Computed values

Task: estimate the SevenNet-l3i5 (machine-learned potential) result for TaRh2 (No. 63) (remark: without LO-TO splitting).
Answer: highest zone-center phonon 191 cm-1

Q: What does DFT (PBEsol) give for BaMgAl3 (No. 119) (+1% uniaxial strain along [100]) (remark: without LO-TO splitting)?
A: The highest zone-center phonon is 322 cm-1.

Q: What does PET-OMat-S (machine-learned potential) give for Zr4LiCu (No. 65) (remark: without LO-TO splitting)?
A: The highest zone-center phonon is 392 cm-1.

Q: What does HISS give for C49 ZrSi2 (remark: without LO-TO splitting)?
A: The highest zone-center phonon is 468 cm-1.

Task: estimate the DFT (PBEsol) result for CaIrAl4Si2 (No. 123) (remark: without LO-TO splitting).
Answer: highest zone-center phonon 452 cm-1

Task: estimate the r2SCAN meta-GGA result for CdZn3Hg2S5Se (No. 8) (remark: without LO-TO splitting).
Answer: highest zone-center phonon 319 cm-1

Q: What does PET-MAD-S 1.6 (machine-learned potential) give for InGa3As2SbP (No. 6) (remark: without LO-TO splitting)?
A: The highest zone-center phonon is 316 cm-1.

Q: What does HISS give for L12 NbRh3 (-3% biaxial strain in the (111) plane) (remark: without LO-TO splitting)?
A: The highest zone-center phonon is 300 cm-1.

Task: estimate the PET-OMAD-S+D3(BJ) (machine-learned potential) result for K4Cu4SeS3 (No. 44) (+2.4% biaxial strain in the (010) plane, other dimensions held) (remark: without LO-TO splitting).
Answer: highest zone-center phonon 298 cm-1

Q: What does HSE06 hybrid DFT give for La3YO (Pm-3m) (at 0.5 GPa) (remark: without LO-TO splitting)?
A: The highest zone-center phonon is 268 cm-1.

Q: What does r2SCAN meta-GGA give for Ga4P3Sb (No. 156) (remark: without LO-TO splitting)?
A: The highest zone-center phonon is 373 cm-1.

Task: estimate the rVV10 result for PdSe2Br2Cl4 (No. 2) (at 2 GPa) (remark: without LO-TO splitting).
Answer: highest zone-center phonon 360 cm-1

Task: estimate the DFT (PBEsol) result for In2BP3 (No. 119) (-1.2% biaxial strain in the (001) plane) (remark: without LO-TO splitting).
Answer: highest zone-center phonon 612 cm-1

In experiments on unstrained InVO4 (Cmcm), the highest zone-centre phonon is 918 cm⁻¹ (Raman).
Q: What does r2SCAN meta-GGA give for InVO4-V (-1.5% biaxial strain in the (100) plane) (remark: without LO-TO splitting)?
A: The highest zone-center phonon is 836 cm-1.

Task: estimate the DFT (PBEsol) result for ZrPd3 (No. 221) (remark: without LO-TO splitting).
Answer: highest zone-center phonon 203 cm-1

Task: estimate the SevenNet-l3i5 (machine-learned potential) result for HfAu2In (Fm-3m) (remark: without LO-TO splitting).
Answer: highest zone-center phonon 119 cm-1

Task: estimate the bond-order (force field) result for CdZnTe2 (Pmm2) (+2% biaxial strain in the (001) plane, other dimensions held) (remark: without LO-TO splitting).
Answer: highest zone-center phonon 225 cm-1

Q: What does DFT (PBEsol) give for sodalite-type Ca4Al6O13 (remark: without LO-TO splitting)?
A: The highest zone-center phonon is 840 cm-1.

Task: estimate the Stillinger-Weber (force field) result for Hg2Zn4S3Se3 (No. 156) (remark: without LO-TO splitting).
Answer: highest zone-center phonon 448 cm-1

Task: estimate the HISS result for CdHgS2 (No. 160) (at 1.5 GPa) (remark: without LO-TO splitting).
Answer: highest zone-center phonon 316 cm-1

Task: estimate the DFT-LDA result for In2TeS4 (C2/m) (remark: without LO-TO splitting).
Answer: highest zone-center phonon 349 cm-1

In the lab, unstrained ZnS (F-43m) shows a highest zone-centre phonon of 277 cm⁻¹ (Raman scattering at room temperature).
Task: estimate the HISS result for 8H-ZnS (-3.6% biaxial strain in the (10-10) plane) (remark: without LO-TO splitting).
Answer: highest zone-center phonon 373 cm-1

Q: What does HSE06 hybrid DFT give for Mg2ZnCdSn2O8 (No. 44) (remark: without LO-TO splitting)?
A: The highest zone-center phonon is 699 cm-1.

Q: What does r2SCAN meta-GGA give for Y2Cu2Ga (Cmmm) (remark: without LO-TO splitting)?
A: The highest zone-center phonon is 206 cm-1.